- Mo4Co3Ir [Pmm2, No. 25]: DFT-PBEsol volume 13.1 Å^3/atom
- alpha-CsReO4: SevenNet-0 (machine-learned potential) volume 23.1 Å^3/atom
- Ba3SrBi4O10 [Pmc21, No. 26]: MACE-MPA-0 (machine-learned potential) volume 22.5 Å^3/atom
- SnGe3 [Cmcm, No. 63]: optB88-vdW volume 27.6 Å^3/atom
- MgAlGaHfO6 [R3, No. 146]: DFT-HSE06 volume 10.1 Å^3/atom
- CaY5Ag3 [Amm2, No. 38]: DFT-PBEsol volume 26.6 Å^3/atom
- Ca2MoAgO6 [C2/m, No. 12]: DFT-r2SCAN volume 13.0 Å^3/atom
- cubic perovskite KNbO3: SevenNet-l3i5+D3(BJ) (machine-learned potential) volume 13.1 Å^3/atom; vs expt.: KNbO3 (P4mm): volume 12.98 Å³/atom (diffraction)
- MgPtAgGa [F-43m, No. 216]: DFT-PBEsol volume 15.6 Å^3/atom
- BaPb3Se4 [P4/mmm, No. 123]: SevenNet-0 (machine-learned potential) volume 32.1 Å^3/atom
- La3GeS2 [Immm]: PET-OMat-S (machine-learned potential) volume 27.3 Å^3/atom
- LuNbO4 [P2/c]: MACE-MPA-0 (machine-learned potential) volume 12.1 Å^3/atom
- In3SbTe6 [Pm, No. 6]: r²SCAN+D3(BJ) volume 31.9 Å^3/atom
- Pd5Au2Zn2 [C2/m, No. 12]: DFT-PBEsol volume 14.8 Å^3/atom
- SnSiGe2C4 [I212121, No. 24]: PET-OMat-S (machine-learned potential) volume 12.7 Å^3/atom
- YMnAl3 [Pm-3m]: DFT-PBEsol volume 18.3 Å^3/atom
- ScPd2Cu [I4/mmm]: DFT-r2SCAN volume 15.2 Å^3/atom
- NbVS4 [C2/m, No. 12]: rVV10 volume 18.9 Å^3/atom
- AgGaTeSe [I212121, No. 24]: DFT (LDA) volume 26.1 Å^3/atom
- CaSb2O4 [C2/m, No. 12]: DFT (LDA) volume 15.8 Å^3/atom
- ScTiRu6B [F-43m, No. 216]: PET-MAD-S 1.6 (machine-learned potential) volume 13.8 Å^3/atom
- LuVO3 perovskite: DFT-r2SCAN volume 10.9 Å^3/atom
- UCuGa [P63/mmc]: DFT-PBEsol volume 16.7 Å^3/atom
- cubic BAs: DFT-PBEsol volume 13.6 Å^3/atom; vs expt.: volume 13.63 Å³/atom (diffraction)
- CaZnS2 [Pmmn, No. 59]: MACE-MPA-0 (machine-learned potential) volume 20.0 Å^3/atom
- La2Pt3ZnSn4 [P-4m2, No. 115]: PET-MAD-S 1.6 (machine-learned potential) volume 22.7 Å^3/atom
- MgHfPt2Sb2 [I-42d, No. 122]: DFT-PBEsol volume 20.9 Å^3/atom
- Ba6As4BiSb [P31m, No. 157]: BEEF-vdW volume 40.2 Å^3/atom
- ZrSn3Se8 [P2/m, No. 10]: HSE06+D3 volume 26.8 Å^3/atom
- CaCu4Sb2 [P42/mnm, No. 136]: PET-OMat-S (machine-learned potential) volume 18.4 Å^3/atom
- Mn2AlB2 MAB phase [Cmmm]: DFT-PBEsol volume 8.9 Å^3/atom; vs expt.: volume 9.35 Å³/atom (diffraction)
- CuSe2Cl [P21/c, No. 14]: rVV10 volume 24.3 Å^3/atom